DFT results

[MS2] GaSbSe2Te (R3m) (remark: doubtful: it includes the strain energy of another functional's geometry): formation energy = -0.2 eV per atom
[DFT (PBE)] AgCo2Cu3Sn2 (Amm2): volume = 15 Å³ per atom
[MACE-MPA-0 (machine-learned potential)] WNbCo4 (F-43m): bulk modulus = 239 GPa
[DFT (PBEsol)] GeSb2Te4, 2D sheet (remark: doubtful): ionization potential = 4.5 eV
[PET-OMAD-S (machine-learned potential)] wurtzite SZn, started as wurtzite: volume = 19 Å³ per atom [lab value: volume = 19.81 Å³/atom (diffraction)]
[rev-vdW-DF2+U] Cu2InO4Sc (P-3m1): hole mass (harmonic mean over directions) = 2.961 m_e
[GFN1-xTB (tight binding)] GeSi (P3m1), at 1 GPa (remark: doubtful: the gap is so narrow that the bands may be inverted): hole mass (harmonic mean over directions) = 0.195 m_e
[PET-MAD-S 1.6 (machine-learned potential)] LaNaSeTe (R3m): lowest optical phonon at the zone centre (negative if imaginary) = 92.26 cm⁻¹
[MACE-MPA-0 (machine-learned potential)] GeMoSi (P4/mmm), +1.5% biaxial strain in the (001) plane: energy relative to the unstrained cell = 8.629 meV/atom, mean in-plane stress, positive in tension = 6.061 GPa
[MACE-MPA-0 (machine-learned potential)] BMgO3Rb (P63/mmc): lowest optical phonon at the zone centre (negative if imaginary) = 86.40 cm⁻¹
[DFT-LDA] Ru5Si3 (Pbam), +1.2% uniaxial strain along [001]: volume = 13 Å³ per atom
[PET-OMAD-S+D3(BJ) (machine-learned potential)] In6As3SbP2 (P31m), -3% uniaxial strain along [0001], other dimensions held: energy relative to the unstrained cell = 8.822 meV/atom, uniaxial stress, positive in tension = -3.524 GPa